Simulation summary

half-Heusler MnIrSb | r²SCAN | minimum swap energy ΔE_swap over pairs of unlike atoms: 1.56 eV
TbPt₂Cu₃(21-30) surface (P6/mmm) | r²SCAN | surface formation energy: 1.71 J/m2
TiMn₂Ga₅ (I4/mmm) | r²SCAN | max. atomic moment: 3.19 μB | saturation magnetic polarisation Js: 0.59 T | magnitude of the spin polarization at the Fermi level: 24 % | lowest energy among non-FM spin configurations, referenced to FM: 14 meV per magnetic atom
La₂PdO₄ (Cmce) | HSE06 | calculated bandgap: 1.38 eV
AgCu₈B₈C₃₁N₃₂ (Cm) | r²SCAN | volume: 15.8 Å3/atom
Zr₄TiN₅ (C2/m) | r²SCAN | bulk modulus B: 259 GPa
Mn3Pd5Sn2 (R-3m) | r²SCAN (remark: 89% if the elements aren't told apart) | percentage of total facet area from the dominant form in the equilibrium morphology: 45 %
Mg2Si5N8 (Cc) | r²SCAN | volume: 11.2 Å3/atom
WC-type tantalum nitride(30-31) surface | r²SCAN | surface formation energy: 3.22 J/m2
V₂Ru₃Be(102) surface (P4/mmm) | r²SCAN | E_vac − EF: 4.66 eV
Zr₃Te (I-4) | r2SCAN+rVV10 | heat of formation: -0.60 eV/atom
MgB₉N (R-3m), point defect Sᵢ | r²SCAN | single-atom sulfur binding energy in the host: -4.49 eV | volume change on inserting one S atom: 15.7 Å³ | M_tot(host cell + one S atom) − M_tot(host cell): 0.00 μB
FeAsSe (P21/c) | HSE06 | calculated direct band gap: 1.33 eV [experimental value: band gap = 0.6 eV (Arrhenius slope of resistivity)]
hexagonal Mn₃Ge(0001) surface (P6₃/mmc) | r²SCAN | surface formation energy: 1.26 J/m2
La16IrSi11 (P-4), (112) surface | r²SCAN | surface formation energy: 0.96 J/m2
Zr5TaSi4 (P4/m), (201) surface | r2SCAN+rVV10 | E_vac − EF: 4.14 eV
K2ZnSiO4 (Pca21) | HSE06 | calculated direct band gap: 5.52 eV
SrGeTeO₆(10-11) surface (P312) | r²SCAN (remark: may be polar) | surface formation energy: 1.04 J/m2
Zr₅NbC₆ (C2/m), isolated N solute atom | r²SCAN | E_sol(N_C): -2.74 eV | heat of solution of nitrogen on the carbon sublattice at the solubility limit: 0.15 eV | relaxation volume of N on the C site: -1.5 Å³
YHf5N4 (C2/m) | r²SCAN | mass density: 11.87 g/cm3 | formation energy with respect to competing phases: 106 meV per atom | cohesive energy (E_coh): 7.01 eV/atom | total density of states (TDOS) at EF: 0.34 per eV per atom
Sr3Lu4O9 (R3), site: Sr1 | r2SCAN+U, at the ground state's structure | estimated depth of the Ce³⁺ 5d level below the conduction band edge: 0.36 eV
spinel magnesium thioaluminate(100) surface | r²SCAN (remark: may be polar) | surface formation energy: 0.86 J/m2
SrCaTbBiO₆ (P2₁) | r2SCAN+rVV10 | electron effective mass: 0.68 m_0
Ag16CuZn7Sn8Te8S24 (Cm) | r2SCAN+rVV10 | mass density: 5.33 g/cm3 | formation energy with respect to competing phases: 80 meV per atom | cohesive energy (E_coh): 3.31 eV/atom | total density of states (TDOS) at EF: 0.20 per eV per atom